First-principles data

| Compound | Space group | Method | Atomic volume [A^3/atom] | measured |
|---|---|---|---|---|
| La₂OSBr₂ | Pmc2₁ | r²SCAN+rVV10 | 26.3 | - |
| CaPtZn | Cmcm | DFT-r2SCAN | 19.8 | - |
| Ba3AgFe2O9 | P-3m1 | r²SCAN+U | 12.9 | - |
| La₂Pd₄CuZn₃ | P4̄m2 | DFT-r2SCAN | 19.0 | - |
| ScNpO3 | Pnma | r²SCAN+U | 13.0 | - |
| NaBiVCl₆ | P3̄1c | r²SCAN+U+rVV10 | 25.5 | - |
| LuCuSn | P6₃/mmc | DFT-r2SCAN | 20.5 | - |
| IrAu₈ | I4/mmm | DFT-r2SCAN | 17.1 | - |
| Ba₆P₂NS | P2₁/c | r²SCAN+rVV10 | 33.2 | - |
| ThTa2O7 | C2/m | DFT-r2SCAN | 12.5 | - |
| Y₃NiAl₃Sn₂ | P6̄2m | DFT-r2SCAN | 21.5 | - |
| YRhAl₄ | Cmcm | DFT-r2SCAN | 18.0 | - |
| ordered Ta₀.₅Nb₀.₅Pt₇ | P4/mmm | DFT-r2SCAN | 15.5 | - |
| CsCrPuS₃ | Cmcm | r²SCAN+rVV10 | 27.6 | - |
| HfSi₂ (hafnium disilicide) | Fddd | DFT-r2SCAN | 16.0 | HfSi2 (Cmcm): volume 16.23 Å³/atom (diffraction) |
| YHfIn₆ | P4/mmm | DFT-r2SCAN | 23.3 | - |